Simulation summary

r2SCAN+rVV10 run on SnReSTe3 [P3m1], at 2 GPa finished: DOS within ~0.2 eV of EF = 0.566 states/eV per atom
PBEsol run on HfVSe₂Te₂, isolated sheet finished: DOS within ~0.2 eV of EF = 0.542 states/eV per atom, near-EF spin polarization = 70.95 %, largest on-site spin moment = 1.451 μB
optB88-vdW run on La2CdSiO6 [P4/mmm] (remark: doubtful) finished: DOS within ~0.2 eV of EF = 0.092 states/eV per atom
r2SCAN run on ZrWMo [No. 74] finished: DOS within ~0.2 eV of EF = 0.461 states/eV per atom
r2SCAN+rVV10 run on Te [No. 51] finished: DOS within ~0.2 eV of EF = 0.517 states/eV per atom, isotropic shear modulus μ (Hill approximation) = 7.89 GPa, Young's modulus (Voigt–Reuss–Hill average) = 22.28 GPa, ν (Hill average) = 0.412, polycrystalline P-wave velocity = 2.830 km/s, vt (polycrystal) = 1.095 km/s [measured: Te (A8, P3121): shear modulus 16.7 GPa; Te (P3121): Young's modulus 41 GPa, longitudinal speed of sound 2610 m/s; Te (P3221): transverse speed of sound 1.41 km/s (polycrystal, 98% dense, ultrasonic pulse-echo); Te (hexagonal, P3121): Poisson's ratio 0.33]
PBE run on TiHfCN [No. 123], uniaxial strain ∥ [001]: +0.8% finished: DOS within ~0.2 eV of EF = 0.315 states/eV per atom, mean Fermi speed = 6.313 10⁵ m/s, elastic strain energy = 1.171 meV per atom, σ (uniaxial, tension positive) = 4.162 GPa
LDA run on Ag3CdNiSe4 [P-43m], +0.5% uniaxial strain along [001] finished: DOS within ~0.2 eV of EF = 0.778 states/eV per atom, near-EF spin polarization = -0.69 %, largest on-site spin moment = 0.587 μB
WC run on GaBSb₂ [No. 160] (remark: doubtful) finished: DOS within ~0.2 eV of EF = 0.066 states/eV per atom
r2SCAN run on Nb2CAs MAX phase [P63/mmc], -1.2% biaxial strain in the (0001) plane finished: DOS within ~0.2 eV of EF = 0.352 states/eV per atom, elastic strain energy = 4.669 meV per atom, direction-averaged in-plane stress σip (positive for tension) = -4.061 GPa
PBEsol run on MnCo₃ [No. 187] (remark: doubtful) finished: DOS within ~0.2 eV of EF = 1.393 states/eV per atom, mean Fermi speed = 2.656 10⁵ m/s, near-EF spin polarization = 7.19 %, largest on-site spin moment = 1.404 μB [measured: Co0.75Mn0.25 (alloy, Fm-3m): ordered moment 0.6 μB (for Co, average moment)]
LDA run on Ni2CuIn [F-43m] finished: DOS within ~0.2 eV of EF = 0.558 states/eV per atom, mean Fermi speed = 5.917 10⁵ m/s
WC run on PtCoGe₂ [No. 26] finished: DOS within ~0.2 eV of EF = 0.273 states/eV per atom